Simulation summary

[r2SCAN+rVV10] trigonal SrPbCu₂O₂S₂ [#156] (remark: without LO-TO splitting): highest-frequency Γ mode without LO–TO splitting = 510 cm⁻¹
[DFT-r2SCAN] tetragonal CoO (cobalt monoxide) [#131], same cell size and shape as CrO: maximum atom-resolved spin moment = 2.592 μB; vs experiment: unstrained CoO (rock salt, Fm-3m): ordered moment 3.8 μB (for Co)
[DFT-r2SCAN] CsYZnSe3 [Cmcm], on the lattice of CsYCdSe3: average nearest-neighbor distance = 2.755 Å, mean bond length between the Zn site and its 4 nearest neighbours = 2.511 Å
[DFT-r2SCAN] trigonal Sn₃BiSbSe₆ [#149] (remark: doubtful: the cell and its end members may not have kept one structure): mixing energy relative to Sn₃Sb₂Se₆ and Sn₃Bi₂Se₆ in the P-31m structure = 0.915 meV per atom
[DFT-r2SCAN] orthorhombic Ag₃NiCu₂Sn₂ [#38]: volume per atom = 16.2 Å3/atom
[DFT-r2SCAN] Ga2AlAsSb2 [Imm2] (remark: without LO-TO splitting): highest-frequency Γ mode without LO–TO splitting = 329 cm⁻¹
[BEEF-vdW] tetragonal CoCuAl [#107], -1.2% [110] uniaxial strain: density of states N(E) averaged over approximately E_F ± 0.2 eV = 0.510 states/eV per atom, average Fermi velocity = 3.818 10⁵ m/s, Drude plasma energy ħω_p averaged over directions = 4.419 eV, orientationally averaged ρλ figure of merit = 11.63 10⁻¹⁶ Ω m², strain energy per atom = 0.999 meV per atom, σ_uniaxial (tensile > 0) = -2.109 GPa
[SCAN] orthorhombic RhCu₂Al₃ [#65]: density of states N(E) averaged over approximately E_F ± 0.2 eV = 0.208 states/eV per atom
[DFT-r2SCAN] cubic CrPb₄ [#229] (remark: not the ground state): density ρ = 9.822 g cm⁻³, average nearest-neighbor distance = 2.892 Å, a-axis length = 6.678 Å, mean bond length between the Pb site and its 2 nearest neighbours = 2.892 Å
[DFT-r2SCAN] hexagonal MgNi₂Al [#194]: volume per atom = 13.8 Å3/atom
[DFT-PBEsol] hexagonal GaN (gallium(III) nitride) [#194]: energy difference ΔE with respect to the wurtzite phase = 567.8 meV per atom
[DFT-PBEsol] tetragonal Hf₂PdH₂ [#139]: formation energy = -0.59 eV atom⁻¹
[DFT-HSE06] tetragonal Ti₄Ni₄In₂BiSb [#82], (001) in-plane biaxial strain of -1%: lowest zone-center optical phonon frequency (negative if imaginary) = 93.33 cm⁻¹
[DFT-r2SCAN] orthorhombic TaTiN₂ [#26]: density ρ = 8.550 g cm⁻³, average nearest-neighbor distance = 2.011 Å, a-axis length = 3.217 Å, unit-cell edge length b = 5.590 Å, c = 5.548 Å, mean bond length between the Ti site and its 4 nearest neighbours = 2.023 Å
[r2SCAN+D3(BJ)] orthorhombic InSbS₃ [#36], +2.4% [010] uniaxial strain: a-axis length = 3.769 Å, unit-cell edge length b = 19.48 Å, c = 6.594 Å, density ρ = 4.567 g cm⁻³, average nearest-neighbor distance = 2.582 Å, minimum first-shell distance around S = 2.548 Å
[DFT-PBEsol] cubic AlN (aluminum nitride) [#216], +3% [001] uniaxial strain: volume per atom = 10.6 Å3/atom; vs experiment: unstrained AlN (P63mc): volume 10.43 Å³/atom (diffraction)